Computed values

[GGA-PBEsol] Si2CGe [P3m1]: E_form = 0.32 eV/atom
[GGA-PBEsol] MgScCoNi3 [R3m]: bulk modulus K = 149 GPa
[r2SCAN meta-GGA] AgCuZnPbTe4 [I-4]: calculated density = 6.350 g/cm3, average nearest-neighbor distance = 2.648 angstrom, a = 6.331 angstrom, lattice parameter c = 12.45 angstrom, average Pb-site bond length (4 nearest neighbors) = 2.942 angstrom
[GW (G0W0 from HSE06)] B3 BeSe, ε_biax = +2.4% in the (111) plane: computed E_gap = 4.08 eV; vs lab value: unstrained BeSe (F-43m): band gap 4.2 eV
[r2SCAN+D3(BJ)] cubic BaSiF₆ [Fm3̄m], ε_biax = +1.5% in the (001) plane: strain energy = 3.418 meV/atom, average in-plane stress (tensile positive) = 1.775 GPa
[r2SCAN meta-GGA] cubic Sc-Au-Co compound ScAuCo₄ [F4̄3m]: lowest Γ-point phonon frequency excluding acoustic modes (imaginary reported as negative) = 103.6 cm-1
[Stillinger-Weber (force field)] HgZn4Te5 [R3m], +1.5% uniaxial strain along [1-100] (remark: without LO-TO splitting): highest-frequency Γ mode without LO–TO splitting = 274 cm-1
[GGA-PBEsol] orthorhombic iron cobalt boride (Fe₃CoB₂) [Fmm2]: bulk modulus K = 274 GPa
[GGA-PBEsol] anatase-type ZrO₂, ε_biax = -1.2% in the (110) plane (remark: without LO-TO splitting): highest-frequency Γ mode without LO–TO splitting = 624 cm-1; vs lab value: unstrained ZrO2 (monoclinic, P21/c): highest zone-centre phonon 753 cm⁻¹ (powder, Raman spectroscopy)
[TPSS] orthorhombic Ir-Rh-Al compound Ir₂RhAl₃ [Cmmm], ε_biax = -1% in the (001) plane (remark: doubtful: the average over energy may be far from the value at the Fermi level itself, and can even change the other way): density of states N(E) averaged over approximately EF ± 0.2 eV = 0.294 states/eV per atom
[GGA-PBEsol] rhombohedral gallium rhodium fluoride (GaRhF₆) [R3̄], fixed InRhF₆ cell (remark: doubtful): static k value = 6.7
[GGA-PBEsol] Cd5Cu [P4/mmm], on the lattice of Au5Cu (remark: without LO-TO splitting): highest-frequency Γ mode without LO–TO splitting = 222 cm-1